Calculated properties

DFT-PBEsol predicts that HfZr2MoC2N2 (Cm) has a calculated band-gap energy of 0.00 eV. DFT-PBEsol predicts that GaAlN2 (P3m1) has a unit-cell edge length a of 3.146 angstrom, a c-axis length of 5.097 angstrom, a density of 4.739 g/cc and a mean nearest-neighbour distance of 1.909 angstrom. optB88-vdW predicts that ScGaO3 (Pm-3m) has an effective mass of electrons of 0.70 m0. DFT-PBE gives rutile GeO2 (P42/mnm) (at p = 2.5 GPa) an average volume per atom of 9.7 Å^3/atom. In experiments on GeO2 (P42/mnm) at ambient pressure, the volume is 9.23 Å³/atom (diffraction). DFT-PBE gives Ba2Ni2OS2F2 (I4/mmm) (remark: doubtful: it includes the strain energy of another functional's geometry) a ΔEf of -1.84 eV per atom. DFT-PBEsol predicts that K3LaBr6 (Fm-3m) has an average volume per atom of 41.9 Å^3/atom. DFT (LDA) gives BaSrNbPbO6 (Pmmm) (remark: doubtful: it includes the strain energy of another functional's geometry) a ΔEf of -2.67 eV per atom. DFT (LDA) predicts that blue gold (AuIn2) has a mean nearest-neighbour distance of 2.803 angstrom, a unit-cell edge length a of 6.473 angstrom and a mean In-site bond distance (CN = 4) of 2.803 angstrom. As measured, AuIn2 (Fm-3m) has a = 6.515 Å (fluorite type). PW91 gives Sc4AlN5 (R-3m) (ε_biax = -2.4% in the (0001) plane) (remark: doubtful: the gap is so narrow that the bands may be crossed or inverted) a calculated lowest direct band-gap energy E_dir of 1.120 eV. PET-MAD-S 1.6+D3(BJ) (machine-learned potential) gives MgScTe2I (I-4m2) (remark: without LO-TO splitting) a top zone-centre optical mode of 282 cm⁻¹. DFT-PBE gives KYNb2O6 (P4/mmm) a ΔEf of -2.65 eV per atom. DFT-PBEsol gives CoPd3Ni2 (Amm2) (ε_biax = +3% in the (001) plane) a calculated band-gap energy of 0.00 eV. DFT (LDA) gives TaNbMoP3 (P-6) an average volume per atom of 14.8 Å^3/atom. DFT-PBE predicts that Li2PbSb2O7 (I4/mmm) has a ΔEf of -1.29 eV per atom. DFT-PBEsol gives LN-type ZnSnO3 (under uniaxial strain of +2% in the [11-20] direction) an effective mass of electrons of 0.18 m0. DFT-PBE gives a freestanding sheet of Sc2Te3 (uniaxial Δa/a0 = +2%, with a the shortest lattice vector) a mean nearest-neighbour distance of 2.886 angstrom, a height difference Δz between the highest and lowest atoms of 6.854 angstrom, a shortest Te–neighbor distance in the first coordination shell of 2.845 angstrom, a maximum first-shell bond length around tellurium of 3.088 angstrom and a transverse in-plane strain ε_trans of -0.455 %. CHGNet 0.3.0 (machine-learned potential) gives TiN (P63/mmc) (under uniaxial strain of -2% in the [11-20] direction) an average volume per atom of 9.7 Å^3/atom. In experiments on unstrained TiN (Fm-3m), the volume is 9.49 Å³/atom (diffraction). DFT-PBE gives Ba2SnRuO6 (Fm-3m) a density of 7.020 g/cc, a mean nearest-neighbour distance of 2.212 angstrom, a unit-cell edge length a of 8.236 angstrom and a mean Sn-site bond distance (CN = 6) of 2.089 angstrom. DFT-PBE predicts that Sr2ZrIrO6 (P4/mmm) has a ΔEf of -2.40 eV per atom. BLYP predicts that Ni2H (R-3m) (under uniaxial strain of +1% in the [0001] direction) has a calculated band-gap energy of 0.00 eV. PET-OMat-S (machine-learned potential) gives Ba6In5N (R-3c) (ε_biax = -2.4% in the (11-20) plane) an average volume per atom of 36.1 Å^3/atom. Experimentally, unstrained Ba6In5N (R-3c) has a volume of 35.98 Å³/atom (293 K, diffraction). SevenNet-0 (machine-learned potential) predicts that TaVS5 (Amm2) has a ΔEf of -0.48 eV per atom. DFT-PBE predicts that Ca6PBiCl6 (P4/mmm) has an average volume per atom of 29.0 Å^3/atom. rev-vdW-DF2 predicts that SnO (Cmc21) has an average volume per atom of 18.0 Å^3/atom. In the lab, it shows a volume of 19.88 Å³/atom (diffraction). HSE06@PBE gives a freestanding sheet of InS a calculated lowest direct band-gap energy E_dir of 2.847 eV. DFT-PBE predicts that hcp Cd (under uniaxial strain of +2.25% in the [11-20] direction) (remark: without LO-TO splitting) has a top zone-centre optical mode of 86 cm⁻¹. DFT-PBEsol gives MgHgAs2O7 (C2) an effective mass of electrons of 0.31 m0. DFT-PBEsol gives InAlO3 (C2/m) (remark: doubtful) a direction-averaged hole mass mh (harmonic mean) of 0.859 m0. DFT-PBEsol gives Pd2In3 (C2/m) (at p = 0.5 GPa) an average volume per atom of 19.1 Å^3/atom. DFT-PBE gives perovskite LaInO3 (under uniaxial strain of +1.5% in the [010] direction) an average volume per atom of 14.6 Å^3/atom. In experiments on unstrained LaInO3 (Pnma), the volume is 13.97 Å³/atom (295 K, diffraction). DFT-PBE predicts that CaAl2ZrO6 (P4/mmm) has an effective mass of electrons of 0.61 m0. PBEsol+D3(BJ) predicts that CdMg2ZnS3Se (Cm) has an effective mass of electrons of 0.19 m0.